DFT results

* Ge5HfN8 (Pm): PET-MAD-S 1.6 (machine-learned potential) Voigt–Reuss–Hill shear modulus 37.32 GPa, VRH Young's modulus 104.1 GPa
* PtMnSb (I4̄m2, tetragonal): SevenNet-l3i5 (machine-learned potential) (remark: not the ground state; doubtful) Voigt–Reuss–Hill shear modulus 21.19 GPa, VRH Young's modulus 59.67 GPa, highest zone-center phonon frequency of the computed cell 204.6 cm^-1, Poisson's ratio (Hill) 0.408, polycrystalline longitudinal sound velocity 3.657 km s⁻¹, polycrystalline transverse sound velocity 1.441 km s⁻¹
* Ga4P2AsSb (R3m), on the lattice of In4P2AsSb: GFN1-xTB (tight binding) Voigt–Reuss–Hill shear modulus 20.80 GPa, VRH Young's modulus 49.74 GPa, C11 53.56 GPa, C12 18.94 GPa, C13 8.38 GPa, C33 66.50 GPa
* chalcopyrite MgSiAs2 (I-42d): DFT (PBEsol) Voigt–Reuss–Hill shear modulus 27.00 GPa, VRH Young's modulus 70.82 GPa, C11 99.38 GPa, C12 45.88 GPa, C13 53.18 GPa
* Janus SnSSe (P3m1, trigonal): PBE+D3(BJ) Voigt–Reuss–Hill shear modulus 21.67 GPa, VRH Young's modulus 54.04 GPa, C12 30.95 GPa, C13 15.90 GPa, C33 31.71 GPa
* ZnTaO₃ (Pm3̄m, cubic): SevenNet-0 (machine-learned potential) Voigt–Reuss–Hill shear modulus 56.88 GPa, VRH Young's modulus 155.4 GPa, C11 339.1 GPa, C12 120.1 GPa, C44 35.51 GPa, Poisson's ratio (Hill) 0.366
* Pt₄Pd₂Ge₃ (Amm2, orthorhombic): PET-OMat-S (machine-learned potential) Voigt–Reuss–Hill shear modulus 29.79 GPa, VRH Young's modulus 84.40 GPa
* rutile nickelous fluoride (P4₂/mnm, tetragonal): DFT (PBEsol) Voigt–Reuss–Hill shear modulus 39.97 GPa, VRH Young's modulus 108.5 GPa, highest spin magnetic moment among all atomic sites 1.614 μ_B, Poisson's ratio (Hill) 0.358, polycrystalline longitudinal sound velocity 6.062 km s⁻¹; vs observed: shear modulus = 45.9 GPa, ordered moment = 2 μB (rutile, for Ni), Poisson's ratio = 0.331 (rutile, 300 K, Hill average from single-crystal elastic constants, ultrasonic pulse), longitudinal speed of sound = 6.147 km/s (rutile, 300 K, isotropic Hill average from single-crystal elastic constants, ultrasonic pulse)
* Cd₂Be₂S₃Te (P3m1, trigonal): DFT (PBE) (remark: doubtful) Voigt–Reuss–Hill shear modulus 5.85 GPa, VRH Young's modulus 16.94 GPa, C11 59.38 GPa, C12 52.15 GPa, C13 38.73 GPa, C33 138.1 GPa
* CoCu (Pmmn, orthorhombic): EAM (force field) Voigt–Reuss–Hill shear modulus 60.55 GPa, VRH Young's modulus 158.1 GPa, Poisson's ratio (Hill) 0.305, polycrystalline longitudinal sound velocity 4.936 km s⁻¹, polycrystalline transverse sound velocity 2.613 km s⁻¹, θD^el 385.6 K
* HfSiO₄ (hafnium(IV) silicate) (P2, monoclinic): DFT (PBEsol) Voigt–Reuss–Hill shear modulus 19.63 GPa, VRH Young's modulus 50.68 GPa, Poisson's ratio (Hill) 0.291, polycrystalline longitudinal sound velocity 3.708 km s⁻¹, polycrystalline transverse sound velocity 2.013 km s⁻¹; vs observed: HfSiO4 (I41/amd): Young's modulus = 297 GPa (powder, nanoindentation)
* BP (P-6m2): r²SCAN+rVV10 Voigt–Reuss–Hill shear modulus 47.23 GPa, VRH Young's modulus 116.1 GPa, C11 417.4 GPa, C12 110.8 GPa, C13 -1.15 GPa; vs observed: BP (F-43m): shear modulus = 136 GPa, Young's modulus = 324 GPa
* Fe₂Pt₃Ni₃ (Pmmm, orthorhombic): EAM (force field) Voigt–Reuss–Hill shear modulus 52.01 GPa, VRH Young's modulus 143.3 GPa
* TiPtSi (Pnma, orthorhombic): PET-MAD-S 1.6 (machine-learned potential) Voigt–Reuss–Hill shear modulus 83.51 GPa, VRH Young's modulus 217.3 GPa
* clausthalite (lead monoselenide): DFT (PBEsol) Voigt–Reuss–Hill shear modulus 30.10 GPa, VRH Young's modulus 76.07 GPa, C11 138.5 GPa, C12 11.30 GPa, C44 17.28 GPa; vs observed: shear modulus = 25.3 GPa (300 K, from measured sound speeds, ultrasonic pulse-echo), Young's modulus = 64.3 GPa (polycrystal, PECS sintered, resonant ultrasound spectroscopy), C11 = 123.7 GPa (300 K), C12 = 19.3 GPa (300 K), C44 = 15.9 GPa (rock salt, 298 K)
* TaTiSi₂ (R3̄m, rhombohedral): MACE-MPA-0 (machine-learned potential) Voigt–Reuss–Hill shear modulus 75.63 GPa, VRH Young's modulus 188.8 GPa, C11 219.0 GPa, C12 48.93 GPa, C13 101.0 GPa, C33 185.7 GPa
* GePb₂C₂Sn (Imm2, orthorhombic): PET-MAD-S 1.6 (machine-learned potential) Voigt–Reuss–Hill shear modulus 39.16 GPa, VRH Young's modulus 99.17 GPa
* Ti₂Ga₂SnGe (P4mm, tetragonal): SevenNet-l3i5 (machine-learned potential) Voigt–Reuss–Hill shear modulus 28.58 GPa, VRH Young's modulus 77.04 GPa, C11 92.00 GPa, C12 59.42 GPa, C13 68.00 GPa, C33 265.6 GPa
* InGa₃Te₄ (P3m1, trigonal), on the lattice of InGa3Se4: PET-OMat-S+D3(BJ) (machine-learned potential) Voigt–Reuss–Hill shear modulus 23.77 GPa, VRH Young's modulus 63.62 GPa, C11 98.62 GPa, C12 45.33 GPa, C13 45.76 GPa, C33 121.9 GPa
* HfW2CN2 (P-3m1): MACE-MPA-0 (machine-learned potential) Voigt–Reuss–Hill shear modulus 83.52 GPa, VRH Young's modulus 225.6 GPa, C11 401.6 GPa, C12 211.9 GPa, C13 182.1 GPa, C33 332.3 GPa
* Ni2TeO6 (P42/mnm): MACE-MPA-0 (machine-learned potential) Voigt–Reuss–Hill shear modulus 65.14 GPa, VRH Young's modulus 166.9 GPa, C11 168.1 GPa, C12 88.18 GPa, C13 95.35 GPa, C33 283.5 GPa
* NbGaBi (Cc, monoclinic): PET-OMat-S (machine-learned potential) Voigt–Reuss–Hill shear modulus 41.64 GPa, VRH Young's modulus 107.7 GPa, Poisson's ratio (Hill) 0.293, polycrystalline longitudinal sound velocity 3.912 km s⁻¹, polycrystalline transverse sound velocity 2.115 km s⁻¹, θD^el 250.4 K
* Ge₁₁Si (Cm, monoclinic): Tersoff (force field) Voigt–Reuss–Hill shear modulus 57.82 GPa, VRH Young's modulus 138.9 GPa, Poisson's ratio (Hill) 0.201, empirical-model Hv 8.731 GPa, polycrystalline longitudinal sound velocity 5.499 km s⁻¹, polycrystalline transverse sound velocity 3.364 km s⁻¹
* Zr₃ScN (Cmcm, orthorhombic): PET-OMat-S (machine-learned potential) Voigt–Reuss–Hill shear modulus 52.08 GPa, VRH Young's modulus 132.9 GPa, Poisson's ratio (Hill) 0.276, polycrystalline longitudinal sound velocity 5.424 km s⁻¹, polycrystalline transverse sound velocity 3.018 km s⁻¹, θD^el 372.9 K